Simulation summary

Compound	Symmetry	System	observed	Theory	Remark	Result
hexagonal CoNbS$_4$	P$\bar{6}$m2	-	-	revPBE	-	calculated energy gap 0.00 eV
trigonal TiO$_2$	P3$_1$21	-	TiO2 (P42/mnm): volume = 10.41 Å³/atom (diffraction)	rigid-ion Morse (force field)	-	V/N 19.2 A^3/atom
alpha-W$_2$C	P$\bar{3}$m1	-	-	PET-OMAD-S (machine-learned potential)	-	V/N 12.4 A^3/atom
monoclinic Ti$_4$AlSiC$_2$	Pm	pressurized to 10 GPa	-	PBEsol	-	maximum first-shell bond length around carbon 2.066 Å; relative volume change -5.548 %
orthorhombic Cu$_3$CTe	Pmmm	-	-	optB88-vdW	-	average DOS within approximately ±0.2 eV of the Fermi level 0.685 states/eV per atom
α-NaAlO2	R-3m	+1.2% biaxial strain in the (0001) plane	-	PBE	-	CBM effective mass 0.37 m0
monoclinic Y$_3$Sc$_2$GaN$_6$	Cm	-	-	LDA	doubtful: it includes the strain energy of another functional's geometry	heat of formation -1.85 eV per atom
orthorhombic HfZrO$_4$	Cmmm	(001) biaxial strain, ε = +1%	-	PBEsol	-	directionally averaged hole effective mass (harmonic mean) 2.117 m0
cubic Na$_3$SbO$_4$	P$\bar{4}$3n	(111) biaxial strain, ε = -1%	-	PBEsol	-	directionally averaged hole effective mass (harmonic mean) 3.099 m0; energy relative to the unstrained structure 0.407 meV atom⁻¹; mean biaxial stress (tension positive) -0.350 GPa
trigonal Si$_3$C$_2$Ge	P3m1	pressurized to 8 GPa	-	WC	-	average DOS within approximately ±0.2 eV of the Fermi level 0.240 states/eV per atom
monoclinic CuAlCl$_4$	P2/m	uniaxial strain ∥ [100]: +1.2%	unstrained CuAlCl4 (Pna21): volume = 25.06 Å³/atom (293 K, diffraction)	PBE+D3(BJ)	-	V/N 20.9 A^3/atom
tetragonal Ta$_4$C$_5$	I4/m	(001) biaxial strain, ε = +2%	-	PBE	-	average DOS within approximately ±0.2 eV of the Fermi level 0.354 states/eV per atom; energy relative to the unstrained structure 13.79 meV atom⁻¹; mean biaxial stress (tension positive) 8.140 GPa
hexagonal TaNbC$_2$	P$\bar{6}$	pressurized to 8 GPa	-	PBE	-	relative volume change -2.990 %
tetragonal KScTi$_2$O$_6$	I$\bar{4}$2m	-	-	PBE	-	V/N 11.3 A^3/atom
L10 NiFe	-	uniaxial strain ∥ [001]: +0.75%	unstrained NiFe (tetrataenite, P4/mmm): a = 2.533, c = 3.582 Å (X-ray diffraction), density = 8.275 g/cm³ (calculated from cell)	PBE	-	lattice constant a 2.510 Å; lattice parameter c 3.600 Å; calculated density 8.388 g/cm³; mean NN distance 2.510 Å; shortest Fe–X distance (X in the first shell) 2.510 Å; maximum first-shell bond length around iron 2.528 Å
monoclinic Co$_3$Sn$_3$Si	Cm	(001) in-plane biaxial strain of +2%, no out-of-plane cell relaxation	-	LDA	-	average DOS within approximately ±0.2 eV of the Fermi level 0.617 states/eV per atom; energy relative to the unstrained structure 11.34 meV atom⁻¹; mean biaxial stress (tension positive) 5.331 GPa